formula	symmetry	case	experimental value	method	remark	volume [Å³/atom]
Cd2SeTe	P3m1	-	-	DFT-PBEsol	-	31.1
CaIrGaSn	Cmc21	at 1 GPa	-	DFT-r2SCAN	-	20.4
ScGa	Pnma	-	ScGa (Cmcm): volume 19.98 Å³/atom (diffraction)	r²SCAN+SOC	-	19.8
PbHg2Te3	P-3m1	-	-	PBEsol+D3(BJ)	-	27.8
AuH	P63mc	-	-	optB88-vdW	-	12.9
CoAg4Cu3	P3m1	-0.75% isotropic strain within the (10-10) plane	-	EAM (force field)	-	14.6
CdHgZn2Te4	Pm	+2.4% isotropic strain within the (001) plane	-	Stillinger-Weber (force field)	-	31.8
Rb2PdF3Cl	Amm2	-	-	SevenNet-0 (machine-learned potential)	-	23.9
Ni2GeSi	P21	-	-	DFT-PBEsol	-	11.9
FePt2Ga	P4/mmm	-	-	DFT (LDA)	-	13.6
AuAsS	Pca21	-	-	rev-vdW-DF2	-	21.9
Pb4SnSe2Te3	R-3m	-	-	DFT-r2SCAN	-	32.2
SnGeSe2	Pm	+0.75% [010] uniaxial strain	-	rev-vdW-DF2	-	25.6
Cr2Pd3Pt5	Pm	spin polarisation off	-	OFR2	-	14.2
Zr5Tl	Cmmm	+1.6% biaxial strain in the (010) plane	-	PET-OMAD-S (machine-learned potential)	-	22.2
Mn5Ni6Al	Immm	-	-	MACE-MPA-0 (machine-learned potential)	-	12.5
FrCrF6	R-3m	ferromagnetic (10-11) planes stacked antiferromagnetically	-	DFT-PBEsol	-	18.0
CrNi3	P63/mmc	-	-	MACE-MPA-0 (machine-learned potential)	not the ground state	11.2
MgCd2Sn2Se5	R3m	R3m ordering, 20% unlike pairs	-	PET-OMAD-S (machine-learned potential)	-	23.5
tungsten	-	-	volume 15.85 Å³/atom (298 K, diffraction)	DFT (LDA)	-	15.4
HfMo2S8	P-3m1	-	-	rev-vdW-DF2	-	24.7
TiTa2Si2	P4/mbm	-	-	LAK	-	15.7
WSSe	P3m1	-	-	PET-OMat-S+D3(BJ) (machine-learned potential)	-	18.7
Zr5N4	R-3m	external pressure of 10 GPa	-	PET-OMat-S (machine-learned potential)	-	12.9
Ta6V2Pd	Immm	+0.5% [010] uniaxial strain	-	DFT-HSE06	-	16.7
Zr2SnS6	P-3m1	-3.6% isotropic strain within the (0001) plane	-	rev-vdW-DF2	-	21.4
V3Co	P63/mmc	-	-	DFT-r2SCAN	-	12.6
CuPbSeF	P4/nmm	-	-	optB88-vdW	-	18.8
2H-cuprous aluminate	P63/mmc	+1.6% [11-20] uniaxial strain	unstrained CuAlO2 (P63/mmc): volume 9.99 Å³/atom (diffraction)	DFT-r2SCAN	-	10.0
NiPd5In4	C2/m	-	-	PET-OMat-S (machine-learned potential)	-	19.2
AgSb	Cmcm	-	-	optPBE-vdW	-	23.6
Al6C3N2	R-3m	-	volume 11.08 Å³/atom (diffraction)	SCAN+rVV10	-	11.1